Computed values

## 2H-MoTe2 (P63/mmc), neutral Te-on-Mo antisite, under -2% of biaxial strain in the (0001) plane, 24-atom cell
rev-vdW-DF2 results
mean outward shift of the defect site's first shell of neighbours: 0.267 Å
largest shift of a host atom: 0.587 Å

## KPd2O3 (R-3m, #166), V_K^0, vs. pure elements, 24 atoms/cell
SevenNet-l3i5 (machine-learned potential) results
defect formation energy: 3.06 eV

## ordered Zr0.5Ti0.5SiO4 (Pm, #6), N_O (site 5 of 6), doped with 6.25% nitrogen
r²SCAN results
net spin moment of the cell: 1 μB
largest spin moment on one atom: 0.577 μB

## orthorhombic WP2
LDA results
lattice constant a: 3.142 Å
lattice constant b: 11.10 Å
lattice constant c: 4.944 Å
density: 9.467 g/cm³
mean distance to the nearest neighbour: 2.259 Å
shortest distance between two atoms: 2.155 Å
lab value: a = 3.164, c = 4.98 Å (orthorhombic Cmc2_1, powder X-ray diffraction, on the paper's own axes), density = 9.17 g/cm³ (MoP2 type)

## GaTe (R3m, #160), two-dimensional (2D) nanosheet, 3-layer
r²SCAN+D3(BJ) results
remark: doubtful
ionization potential: 4.96 eV
lab value: GaTe (C2/m): ionisation energy = 4.95 eV

## ordered AlP0.5As0.5 (R3m, #160), (11-20) facet, slab thickness = 3.9 Å
r²SCAN results
ionization potential: 6.09 eV

## Cu2TlSe2 (I4/mmm, #139), (100) facet, slab thickness = 7.6 Å
BLYP results
calculated band gap: 0.00 eV

## ordered TiTa0.5Nb0.5Ru2 (R-3m, #166)
LDA results
density of states within about 0.4 eV of the Fermi level: 1.170 states/eV per atom

## CaFCl (P63/mmc), La substituting for Ca, 1 in 8
GGA-PBE results
remark: doubtful: the moment doesn't fit the electron count, so bands are partly filled on this k-mesh
calculated widest gap near the Fermi level: 5.194 eV
calculated gap between filled and empty levels: 0.000 eV

## ordered Sn0.75Ge0.25S0.25Se1.75 (Pm, #6)
SevenNet-0+D3(BJ) (machine-learned potential) results
energy of formation: -0.39 eV per atom

## CoTi, (110) slab, ca. 8 Å thick, outermost titanium exchanged for platinum
GGA-PBE results
density of states within about 0.2 eV of the Fermi level: 1.138 states/eV per atom
spin polarisation near the Fermi level: -52.24 %
largest spin moment on one atom: 1.609 μB

## SrGeMoO6 (P312, #149), (11-20) facet, slab thickness = 5.2 Å
GGA-PBE results
ionization potential: 7.46 eV

## bridgmanite (MgSiO3) (Pnma), neutral Si vacancy, 40-atom cell
GGA-PBEsol results
net spin moment of the cell: 4.001 μB
largest spin moment on one atom: 0.395 μB

## MoRu (P-6m2, #187), Fe_Ru, 1-in-18 replacement
PET-OMat-S (machine-learned potential) results
substitution energy: 0.43 eV

## β-LiPb
r²SCAN+D3(BJ) results
density of states within about 0.2 eV of the Fermi level: 0.320 states/eV per atom
mean Fermi velocity: 15.01 10⁵ m/s

## chalcopyrite LiInSe2 (I-42d), (110) surface, 8.4 Å film
GGA-PBEsol results
surface energy: 0.43 J/m²

## Cs2Y2Cd2TeSe5 (Amm2)
PET-OMat-S+D3(BJ) (machine-learned potential) results
bulk modulus: 23 GPa

## Sc2InN3 (P-3m1)
GGA-PBEsol results
calculated smallest direct gap: 2.080 eV

## GaB3P4 (P-43m, #215)
GGA-PBE results
calculated band gap: 0.38 eV

## AlCl3 (C2/m, #12), two-dimensional (2D) nanosheet, 2-layer
HSE06@PBE results
ionization potential: 8.80 eV

## HfZrMo2W2 (Imm2)
SevenNet-0 (machine-learned potential) results
energy of formation: -0.27 eV per atom

## MgZn2S3 (P3m1, #156), (0001) biaxial strain ε = +1% (a {111} plane of the underlying cubic structure)
LDA results
lattice constant a: 3.838 Å
lattice constant c: 9.346 Å

## SrHfRu2Ge2 (Pmn2_1, #31), (100) facet, slab thickness = 4.4 Å
GGA-PBE results
mean distance to the nearest neighbour: 2.552 Å
distance between the film's outermost nuclei: 3.519 Å
shortest distance between two atoms: 2.394 Å

## Nb5W3Se8S8 (P1)
vdW-DF-C09 results
calculated band gap: 0.00 eV

## Cs2PbGeI4Br2 (I4/mmm, #139)
GGA-PBE results
remark: doubtful: it includes the strain energy of another functional's geometry
energy of mixing from Cs2PbGeI6 and Cs2PbGeBr6 in the Fm-3m structure: 0.522 meV/atom

## AlN (I4/mmm, #139), N_i^0, 32-atom supercell at -2% (001) epitaxial strain
GGA-PBE results
net spin moment of the cell: 1 μB
largest spin moment on one atom: 0.126 μB

## AlCu (R-3m, #166), V_Cu^0, 32-atom simulation cell, Al-rich chemical potentials
MACE-MPA-0 (machine-learned potential) results
defect formation energy: 0.57 eV

## Y2O3 (R-3c, #167), (0001) facet, slab thickness = 12.7 Å
SevenNet-l3i5 (machine-learned potential) results
surface energy: 1.28 J/m²
lab value: Y2O3 (cubic, Ia-3): mean surface energy = 1.66 J/m² (surface enthalpy)

## WP (P-6m2, #187)
rVV10 results
remark: doubtful: it includes the strain energy of another functional's geometry
energy of formation: -0.26 eV per atom

## ordered Ga0.25Al0.75N (P3m1, #156), (11-20) facet, slab thickness = 4.7 Å
PBE+D3 results
electron affinity: 3.66 eV

## Na2HgSI (P4/mmm, #123)
r²SCAN results
bulk modulus: 23 GPa

## Ag2HgSiTe4 (I-42m, #121)
LDA results
volume: 29.4 Å³ per atom